DFT (PBEsol) predicts that LiZnAlF6 (space group P312) has a formation energy of -3.02 eV/atom.
MACE-MPA-0 (machine-learned potential) predicts that Sn2GeSiO8 (space group Cmmm) (-1.5% biaxial strain in the (010) plane) has a volume of 10.4 Å³/atom.
DFT (PBE) gives Mg₂CdZn₅O₈ (space group R3m, no. 160) (-0.75% biaxial strain in the (0001) plane) a volume of 12.7 Å³/atom.
DFT (PBEsol) gives MgZnO₂ (space group P-6m2, no. 187) (+1.6% uniaxial strain along [0001]) an energy relative to the unstrained cell of 1.284 meV/atom and a uniaxial stress, positive in tension of 2.387 GPa.
Experimentally, GeTe (R3m) has a shear modulus of 20 GPa (resonant ultrasound spectroscopy at room temperature) and a transverse speed of sound of 1.8 km/s (polycrystal, resonant ultrasound spectroscopy). Experimentally, GeTe (rhombohedral, R3m) has a Young's modulus of 58.5 GPa (ceramic, 300 K, derived from ultrasonic sound velocities), a Poisson's ratio of 0.25 (ceramic, 300 K, derived from ultrasonic sound velocities) and a longitudinal speed of sound of 3.384 km/s (ceramic, 300 K, ultrasonic flaw detector). DFT (PBE) gives germanium(II) telluride (GeTe) (space group P6₃/mmc, no. 194) a shear modulus (Hill average) of 29.12 GPa, a Young's modulus (Hill average) of 72.52 GPa, an energy relative to the R3m structure of 70.22 meV/atom, a Poisson's ratio (Hill average) of 0.245, a longitudinal speed of sound in a polycrystal of 3.775 km/s and a transverse speed of sound in a polycrystal of 2.193 km/s.
PET-MAD-S 1.6 (machine-learned potential) gives GaAlN₂ (space group P3m1, no. 156) (+1% biaxial strain in the (0001) plane) a volume of 11.1 Å³/atom.
DFT (PBEsol) predicts that VSn₃S₈ (space group P2/m, no. 10) (-0.8% uniaxial strain along [010]) has a density of states within about 0.4 eV of the Fermi level of 0.327 states/eV per atom, a spin polarisation near the Fermi level of 44.43 % and a largest spin moment on one atom of 0.701 μB.
DFT (PBE) predicts that a sheet of ZnS has an electron affinity of 3.52 eV.